Simulation summary

[r2SCAN+D3(BJ)] PtBa4O6 (R-3c), neutral vacant O site, 44-atom cell, from the pure elements: defect formation enthalpy ΔHf = 3.07 eV
[DFT-PBEsol] Al5CuPtCo, (110)-oriented film, about 8 Å thick: E_vac − EF = 4.71 eV
[PET-OMat-S (machine-learned potential)] Ru8SiGe3 (Pm): volume = 13.8 Å3/atom
[DFT (LDA)] Sn5O6 (P21/c), Se substituting for O (site 2 of 3), 1 in 24 (remark: doubtful: it includes the strain energy of another functional's geometry): substitutional energy = 3.65 eV
[DFT-PBEsol] AlCo2Zr2(100) slab (Immm), 6.0 Å film: E_vac − EF = 4.38 eV
[optPBE-vdW] MoW2Ta3(11-20) slab (P3m1), 9.1 Å film (remark: doubtful): electronic density of states near the Fermi level (within about 0.2 eV) = 0.804 states/eV per atom
[HSEsol] Cu2Pt, (001)-oriented film, about 11 Å thick, with Ni for the outermost Cu (remark: doubtful): E_vac − EF = 5.49 eV
[r2SCAN+D3(BJ)-ATM] Pd5Cu4 (I4/mmm): electronic density of states near the Fermi level (within about 0.4 eV) = 0.860 states/eV per atom
[r2SCAN+rVV10] ZnBa2O3 (C2/c), B dopant on a Zn site, 1 in 4: calculated widest gap in the density of states around EF = 2.735 eV, calculated gap between the highest occupied and lowest unoccupied levels = 0.000 eV
[DFT-HSE06] CsBr2F (P4/mmm): me* = 0.43 m_e
[PET-OMat-S (machine-learned potential)] NiB (Pnma): volume = 8.0 Å3/atom; vs measured: NiB (Cmcm): volume = 8.02 Å³/atom (diffraction)
[HISS] LaCa2N2(11-20) slab (R-3m), 7.4 Å film (remark: doubtful: it includes the strain energy of another functional's geometry): γ_surf = 0.89 J/m²
[DFT-r2SCAN] InAuLa(110) slab (Pnma), 8.1 Å film: electronic density of states near the Fermi level (within about 0.2 eV) = 0.537 states/eV per atom
[DFT-HSE06] V2BaF6(11-20) slab (P-31m), 5.5 Å film (remark: not the ground state): ionization potential = 4.62 eV
[DFT-PBEsol] Al6CoRh3Ru2 (I4/mmm), neutral Ru antisite on the Al site (next to 2 Co, 4 Rh and 2 Ru), 24-atom cell, from the pure elements: defect formation enthalpy ΔHf = 3.13 eV
[HSE12] CuY2Mg2 (Ibam): calculated band gap = 0.00 eV
[DFT-HSE06] Rh2PdS4 (I41/amd), neutral Rh antisite on the S site, 28-atom cell (remark: doubtful: the average over energy may be far from the value at the Fermi level itself, and can even change the other way): electronic density of states near the Fermi level (within about 0.4 eV) = 0.458 states/eV per atom
[DFT (LDA)] Cu3CoYMg (R3m): calculated band gap = 0.00 eV
[DFT-r2SCAN] β-PtO2 (Pnnm), Ge dopant on a Pt site, 1 in 8: lattice parameter along the a axis = 4.542 Å, unit-cell edge length b = 4.475 Å, lattice constant c = 3.117 Å, mean distance between the dopant and its 6 nearest neighbours = 1.916 Å, lattice volume change on a per-atom basis = -1.452 %
[PET-OMAD-S (machine-learned potential)] SnSi3C (R3m), neutral vacant Si site (site 1 of 6), 40-atom cell, from the pure elements: defect formation enthalpy ΔHf = 2.52 eV
[DFT (LDA)] NbHf2C3 (P-3m1), neutral vacant Hf site, 24-atom cell, from the pure elements (remark: doubtful: it includes the strain energy of another functional's geometry): defect formation enthalpy ΔHf = 8.66 eV
[PET-OMat-S (machine-learned potential)] TiCu4Te4 (I-42m): bulk elastic modulus = 52 GPa
[DFT-r2SCAN] AlAg4 (C2/m), Pd dopant on an Ag site, 1 in 24: electronic density of states near the Fermi level (within about 0.4 eV) = 0.279 states/eV per atom
[DFT-HSE06] InNiRbCl6(11-20) slab (P312), 12.7 Å film: ionization potential = 7.87 eV